Computed values

Compound	Space group	System	experiment	Method	Result
GaBAs2	P3m1	-	-	WC	electronic density of states near the Fermi level (within about 0.2 eV) 0.048 states/eV per atom
ordered BaZr0.5Ti0.5O3	P4/mmm	-	BaZr0.5Ti0.5O3 (alloy, Pm-3m): band gap = 3.3 eV (diffuse reflectance)	PBE0	calculated E_g 4.48 eV
NiZrO3	R3c	-	-	revPBE	total magnetic moment per atom 0.00 μ_B/atom
cubic CaTiO3	Pm-3m	pressurized to 1.5 GPa	CaTiO3 (orthorhombic perovskite, Pnma) at ambient pressure: smallest direct gap = 3.5 eV (Gamma-Gamma, approximate)	RPBE	calculated direct band gap 2.423 eV
Be3CaO4	I-42m	-	-	PBEsol+U	cell volume per atom 8.6 Å3/atom
ordered Sc0.6Ga0.2Al0.2N	R3m	constrained to the Sc3InAlN5 lattice	-	HSE03	calculated direct band gap 2.579 eV
InGa3N3As	P3m1	-	-	LDA	electronic density of states near the Fermi level (within about 0.2 eV) 0.111 states/eV per atom
LuMn2Sb2	P-3m1	-	-	PBEsol	ρ_calc 7.927 g/cm3; average nearest-neighbor distance ⟨d_NN⟩ 2.675 Å; cell length a 4.329 Å; cell length c 6.819 Å; mean distance d_avg of the 6 nearest atoms from the Lu site 3.021 Å